{"compound": "La2Mn2Al2C", "space_group": "C2/m", "method": "r²SCAN", "total magnetic moment per atom [μB/atom]": 0.83}
{"compound": "Cr3Si-type Nb₃Pt", "system": "-2% biaxial strain in the (110) plane", "method": "HSE12s", "volume per atom [Å3/atom]": 16.7, "measured": "unstrained Nb3Pt (Pm-3n): volume 17.13 Å³/atom (diffraction)"}
{"compound": "cubic Ca₆Cd₂N", "space_group": "Fm3̄m, No. 225", "system": "+0.5% biaxial strain in the (111) plane", "method": "MACE-MPA-0 (machine-learned potential)", "volume per atom [Å3/atom]": 29.1}
{"compound": "monoclinic Al₄CaCuPtSr", "space_group": "C2, No. 5", "system": "Amm2 order", "method": "r²SCAN", "volume per atom [Å3/atom]": 20.8}
{"compound": "monoclinic I₃N₃W₂", "space_group": "Pm, No. 6", "method": "rev-vdW-DF2", "volume per atom [Å3/atom]": 24.3}
{"compound": "rhombohedral PbSe₄Zn₃", "space_group": "R3m, No. 160", "method": "HSE06", "calculated smallest valence-to-conduction band gap at the same k-point [eV]": 1.890}
{"compound": "Sc3IrCu2Al3", "space_group": "P-62m", "method": "r²SCAN", "formation enthalpy [eV/atom]": -0.66}
{"compound": "Zr2CdN", "space_group": "Cmcm", "method": "PBEsol", "DOS within ~0.2 eV of EF [states/eV per atom]": 0.535, "G_VRH [GPa]": 76.10, "E_Hill [GPa]": 192.7, "Poisson's ratio (Voigt–Reuss–Hill average)": 0.266, "speed of sound (longitudinal, polycrystalline) [km s⁻¹]": 5.546, "S-wave velocity of the polycrystalline material [km s⁻¹]": 3.132}
{"compound": "Ga3Al5N7Sb", "space_group": "P3m1", "method": "HSE06", "remark": "doubtful: it includes the strain energy of another functional's geometry", "formation enthalpy [eV/atom]": -0.95}
{"compound": "tetragonal CuInSn", "space_group": "I4̄m2, No. 119", "method": "PBEsol", "DOS within ~0.4 eV of EF [states/eV per atom]": 0.342, "total-energy difference E − E(ordered P42/mmc) [meV per atom]": -4.257}
{"compound": "orthorhombic Bi₂PZr₃", "space_group": "Cmcm, No. 63", "method": "PET-OMAD-S (machine-learned potential)", "remark": "without LO-TO splitting", "maximum zone-center phonon frequency (no LO-TO splitting) [cm-1]": 325}
{"compound": "monoclinic AgCu₂Sn₅", "space_group": "Cm, No. 8", "method": "PET-OMat-S (machine-learned potential)", "remark": "doubtful: it relaxed to a cell whose proportions differ from the given one's by over 8%", "volume per atom [Å3/atom]": 22.4}